{"formula": "SnZnSSe", "sg": "Pmmn", "xc": "PET-OMat-S (machine-learned potential)", "energy of formation [eV per atom]": -0.41}
{"formula": "Al₄NP₂As", "sg": "P3m1", "xc": "DFT-r2SCAN", "calculated smallest direct gap [eV]": 0.292}
{"formula": "PdAuAg2Sn6", "sg": "P2", "case": "+0.8% uniaxial strain along [100]", "xc": "DFT (LDA)", "density of states within about 0.2 eV of the Fermi level [states/eV per atom]": 0.402}
{"formula": "MgBeZn₂Se₄", "sg": "I4̄2m", "xc": "MACE-MPA-0 (machine-learned potential)", "remark": "without LO-TO splitting", "top optical phonon [cm⁻¹]": 451}
{"formula": "Y2TaNbO8", "sg": "P2", "xc": "DFT-PBEsol", "calculated smallest direct gap [eV]": 3.861}
{"formula": "X2-Sc₂SiO₅", "sg": "C2/c", "case": "ε_biax = +1.5% in the (001) plane", "xc": "GW (G0W0 from r²SCAN)", "calculated smallest direct gap [eV]": 7.071}
{"formula": "Sr₂CaGa₂P₄", "sg": "P1", "xc": "DFT-r2SCAN", "volume [Å³ per atom]": 24.1}
{"formula": "scheelite-type YVO₄", "case": "-4.5% uniaxial strain parallel to [001]", "experiment": "unstrained YVO4 (I41/amd): band gap 3.8 eV", "xc": "DFT-HSE06", "calculated band gap [eV]": 4.44}
{"formula": "Pd₄Ag₂ZnGa", "sg": "P4/mmm", "xc": "DFT-HSE06", "elastic constant C33 [GPa]": 167.5, "elastic constant C44 [GPa]": 73.81, "Poisson's ratio (Hill average)": 0.322, "longitudinal speed of sound in a polycrystal [km/s]": 4.378, "transverse speed of sound in a polycrystal [km/s]": 2.241, "elastic Debye temperature [K]": 301.3}
{"formula": "AuCu2GeTe4", "sg": "I-42m", "xc": "MVS", "density of states within about 0.2 eV of the Fermi level [states/eV per atom]": 0.472}
{"formula": "β-NbPt₃", "experiment": "volume 15.35 Å³/atom (diffraction)", "xc": "PET-OMAD-S (machine-learned potential)", "volume [Å³ per atom]": 15.4}
{"formula": "Nb3Mo5", "sg": "P4/mmm", "xc": "DFT-HSE06", "elastic constant C33 [GPa]": 446.4, "elastic constant C44 [GPa]": 88.65, "Poisson's ratio (Hill average)": 0.308, "longitudinal speed of sound in a polycrystal [km/s]": 6.380, "transverse speed of sound in a polycrystal [km/s]": 3.363, "elastic Debye temperature [K]": 442.5}